Calculations on tetragonal Y3Si2F in P-4m2, #115 with PBEsol yield a cell parameter a of 3.905 angstrom, a lattice parameter c of 8.938 angstrom, a volumetric mass density of 4.165 g/cm^3, an average nearest-neighbor distance of 2.593 angstrom and a mean separation ⟨d⟩ between silicon and its 8 closest neighbors of 2.973 angstrom.
With PBEsol, we obtain for tetragonal MnFeCo2Pt2Ni2 in P4mm, #99 (1/1 SL) a net magnetization of 1.4 μB per atom.
With vdW-DF-C09, we obtain for orthorhombic Li2BiSbS4 in Pmma, #51 (2/2 SL) an average volume per atom of 21 Å³/atom.
With PBE, we obtain for FePtPdNi in Pmmm a formation energy of -0.1 eV atom⁻¹.
Calculations on a sheet of Sb2SeTe2 with PBEsol+D3(BJ) (remark: doubtful) yield an electron affinity (EA) of 4.4 eV.
With PBE+D3(BJ), we obtain for a sheet of WS2 (parallel-stacked bilayer, S on top of W) (remark: doubtful) an IP of 5.3 eV.
With PBE, we obtain for trigonal In3NPAs in P3m1, #156 a formation energy of 0.0 eV atom⁻¹.
Calculations on MoAlN2 in P3m1 with PBEsol yield a volumetric mass density of 5.646 g/cm^3, an average nearest-neighbor distance of 1.909 angstrom, a cell parameter a of 2.995 angstrom, a lattice parameter c of 5.715 angstrom and a mean separation ⟨d⟩ between molybdenum and its 4 closest neighbors of 2.058 angstrom.
Calculations on TiSnO4 in Cmmm (1 + 1 superlattice) with rigid-ion Morse (force field) yield an average volume per atom of 11 Å³/atom.
With SevenNet-0 (machine-learned potential), we obtain for NaAgTe in P4/nmm an average volume per atom of 26 Å³/atom.
Calculations on a sheet of MoS2 with HSEsol yield an electron affinity (EA) of 4.0 eV.
With PET-OMat-S (machine-learned potential), we obtain for cubic Rh in Fm-3m, #225 an average volume per atom of 14 Å³/atom. As measured, it has a volume of 13.75 Å³/atom (diffraction).